Computed values

formula  space group  system  method  remark  resistivity at 300 K [μΩ cm]  experiment
NbV₂Mo  F4̄3m  -  DFT (PBEsol)  -  15  -
TiRh₂Zn  Fm3̄m  -  DFT (r2SCAN)  -  13  -
BaPtZn  P-6m2  -  DFT (r2SCAN)  -  19  -
Sc₃Pd₂Zn₃Si  P6̄2m  -  DFT (PBEsol)  -  27  -
Ti4RuAlC2  P-6m2  -  DFT (r2SCAN)  doubtful  66  -
V₂W₂CN  I4̄m2  -  DFT (PBEsol)  -  24  -
WCu₂  P6/mmm  in the TiCu₂ lattice  DFT (PBEsol)  -  26  -
TaNbGe2Si2  Amm2  -  DFT (r2SCAN)  -  11  -
LaPdNiP2  I-4m2  -  DFT (PBEsol)  -  27  -
Rh₃In₄  Cmmm  -  DFT (r2SCAN)  -  15  -
La3MgN  P4/mmm  -  DFT (PBEsol)  -  39  -
Ru₃Co₂Al₅  P2/m  -  DFT (r2SCAN)  -  10  -
Mg₃Ca  Fm3̄m  in the Mg₃La lattice  DFT (PBEsol)  -  14  -
NbCu₂Al  P4mm  -  DFT (PBEsol)  -  11  -
CdSc₂ZrO  P4/mmm  -  DFT (r2SCAN)  -  30  -
RuCuAl₂  P6₃mc  -  DFT (r2SCAN)  -  24  -
PtCoO₂ delafossite  -  applied [0001]–[112̄0] shear of +2.25%  DFT (PBEsol)  -  4  unstrained PtCoO2 (R-3m): resistivity 1.82 μΩ cm (in the basal plane, 295 K, ion-beam-patterned bars)
TaTiN₂  Pmma  in the TaMoN₂ lattice  DFT (r2SCAN)  -  30  -
V₄C₂AsSe  P6̄m2  -  DFT (PBEsol)  -  36  -
Sr2Zn3Ge  Pmm2  -  DFT (r2SCAN)  -  31  -
VSiC₂  Pmn2₁  -  DFT (PBEsol)  -  83  -
Zr₃Ti₃Sn₂P  P6̄2m  in the Zr₃Ti₃Ge₂P lattice  DFT (r2SCAN)  doubtful  43  -
NiCu₂In  P4/mmm  -  DFT (PBEsol)  -  8  -
LaScZn₂  Fm3̄m  -  DFT (PBEsol)  -  104  -
WAl  P4/nmm  -  DFT (PBEsol)  -  15  -
WC-type MoP  -  applied [112̄0]–[11̄00] shear of +0.75%  DFT (r2SCAN)  -  11  -
Y₃NbRu₄  P4/mmm  -  DFT (PBEsol)  -  8  -
ScSb  P63/mmc  at 2 GPa  DFT (PBEsol)  -  17  -
HfSe  P6₃/mmc  -  DFT (PBEsol)  -  24  -
ZrPdSn  P63mc  -  DFT (r2SCAN)  doubtful  51  -
Mg₃CuAg₂  P4/mmm  -  DFT (PBEsol)  -  4  -
AgCu₂Sn  Ama2  -  DFT (PBEsol)  -  9  -